Calculated properties

| compound | space group | lab value | functional | remark | V/N [Å3/atom] |
|---|---|---|---|---|---|
| W<sub>3</sub>Ge<sub>2</sub>Si<sub>4</sub> | No. 42 | - | GGA-PBE | - | 14.3 |
| Al<sub>6</sub>CuPt<sub>2</sub> | No. 139 | - | GGA-PBE | - | 17.1 |
| ordered Cd<sub>0.5</sub>Hg<sub>0.5</sub>ZrS<sub>3</sub> | No. 155 | - | PET-MAD-S 1.6 (machine-learned potential) | - | 22.6 |
| TaNbV2O10 | Pm | - | MACE-MPA-0 (machine-learned potential) | doubtful: it relaxed to a cell whose proportions differ from the given one's by over 8% | 17.4 |
| Ga<sub>13</sub>C<sub>2</sub> | No. 166 | - | PET-MAD-S 1.6 (machine-learned potential) | - | 19.5 |
| NiZrSi<sub>2</sub> | No. 31 | - | PET-OMat-S (machine-learned potential) | - | 14.5 |
| cementite-type Pd<sub>3</sub>P | - | volume = 14.35 Å³/atom (diffraction) | MACE-MPA-0 (machine-learned potential) | - | 15.0 |
| NiAs-type VP | - | volume = 13.62 Å³/atom (diffraction) | DFT-LDA | - | 12.7 |